Calculations on ZrMgN2 (No. 141) with a fit to the RPA's screening (on r2SCAN's bands) yield a reciprocal screening length of 1.42 Å⁻¹.
With DFT-HSE06, we obtain for ZrAgCsTe3 (No. 63) a calculated smallest direct band-gap energy E_g,dir of 0.25 eV and a calculated SOC-corrected band gap of 0.05 eV.
With r2SCAN+D4, we obtain for the (20-1) facet of Ta2Te3 (No. 12) a work function of 4.8 eV.
Calculations on Hf2CuGe2 (C2/m) with DFT-r2SCAN yield a magnetic moment of 0.0 μB/atom.
With DFT-r2SCAN, we obtain for Hf4ThC5 (No. 166) an atomic volume of 14 Å3/atom.
With G0W0@r2SCAN, we obtain for Sn3Ca2O8 (No. 12) a calculated smallest vertical QP gap minus fundamental QP gap (G₀W₀ without e–h interaction) of 0.29 eV.
With DFT-r2SCAN, we obtain for paramontroseite VO2 (Pnma) an atomic volume of 11 Å3/atom. Measurements on VO2 (Pnma) find a volume of 11.21 Å³/atom (diffraction).
Calculations on H5BNCl (No. 36) with r2SCAN+rVV10 yield a calculated smallest direct band-gap energy E_g,dir of 6.43 eV.
Calculations on NaIrGe (P4/nmm) with DFT-r2SCAN yield an atomic volume of 20 Å3/atom.
Calculations on Gd4Zr3O12 (P-1) with DFT-HSE06 yield a calculated energy band gap of 5.8 eV.
With DFT-HSE06, we obtain for Ga27As25N2 (No. 1) a calculated SOC-corrected band gap of 0.76 eV.
Calculations on Ag15Ti (No. 123) with DFT-r2SCAN yield a maximum magnetic moment on an individual atom of 1.38 μ_B, a magnetization of 0.00 T, an abs(P(E_F)) of 0.00 % and an energy gain of the FM state over the most stable alternative spin configuration of -43.9 meV per magnetic atom.
Calculations on AuPd16Se31 (No. 1) with DFT-r2SCAN yield a formation energy per atom of -0.3 eV per atom.
Calculations on Zn3SeS2 (Cc) with an optimally tuned hybrid (PBE-based) yield a tuned percentage of short-range HF exchange of 34.9 % and a Wannier function spread (tuning orbital) of 2.97 Å².
Calculations on InAsTe3 (No. 11) with DFT-HSE06 yield a calculated energy band gap of 0.1 eV.
Calculations on the (11-20) facet of Ni3Hf2Si (No. 194) with DFT-r2SCAN (remark: on (11−20), with the saddle 0.67 eV below the gas) yield a dissociative adsorption barrier of gas-phase H2O (r2SCAN) of 0.00 eV.
With DFT-r2SCAN, we obtain for NbWB (Cmcm) an atomic volume of 13 Å3/atom.
Calculations on Al2SiS (I-42d) with DFT-HSE06 yield a formation energy per atom of -0.4 eV per atom.
Calculations on Rh3Ni7 (No. 12) with DFT-r2SCAN yield a magnetic moment of 0.9 μB/atom.
Calculations on cubic double perovskite TaScBa2O6 with evGW0 from r2SCAN yield an evGW0 direct band gap of 5.50 eV. In experiments on TaScBa2O6 (Fm-3m), the band gap is 4.66 eV (powder, diffuse reflectance).
Calculations on rock-salt ThGe with DFT-r2SCAN yield a D_calc of 8.95 g/cm3, an atomization energy per atom of 5.82 eV per atom and an electronic DOS g(E_F) of 0.235 per eV per atom. When it is measured, the density is 9.17 g/cm³ (NaCl type, X-ray).
Calculations on CdHg2Te3 (No. 9) with HSE06 with spin-orbit coupling yield a calculated energy band gap of 0.2 eV.
With r2SCAN+U, we obtain for NiNa2O2 (No. 36) a D_calc of 3.91 g/cm3 and an E_hull (compound itself excluded from the hull) of -17 meV atom⁻¹.
With DFT-r2SCAN, we obtain for the (111) facet of Ga5Ti2 (No. 127) a surface energy per unit area of 1.5 J/m^2.
Calculations on 2H-AgInO2 (P63/mmc) with G0W0 with spin-orbit coupling yield a calculated energy band gap of 1.8 eV. In experiments on AgInO2 (α, delafossite, R-3m), the band gap is 1.92 eV.
With DFT-r2SCAN, we obtain for SrCa5O6 (C2/m) a D_calc of 3.71 g/cm3, an E_hull (compound itself excluded from the hull) of 19 meV atom⁻¹ and an atomization energy per atom of 5.59 eV per atom.
With DFT-r2SCAN, we obtain for CuZrGe2 (No. 129) an atomic volume of 16 Å3/atom.
With r2SCAN+rVV10, we obtain for the (110) facet of SnGaNi (No. 216) (no spin) a surface energy per unit area of 1.3 J/m^2.
Calculations on the (103) facet of W2B (No. 140) with DFT-PBEsol yield a surface energy per unit area of 3.6 J/m^2.
With r2SCAN+rVV10, we obtain for the (001) facet of InHg2AgSe4 (No. 8) a surface energy per unit area of 0.4 J/m^2.
Calculations on the (100) surface of MgInGaTe4 (I-4) with DFT-r2SCAN yield a surface energy per unit area of 0.4 J/m^2.
Calculations on Bi8Ga15AgP8 (No. 5) with DFT-HSE06 yield a calculated energy band gap of 0.0 eV.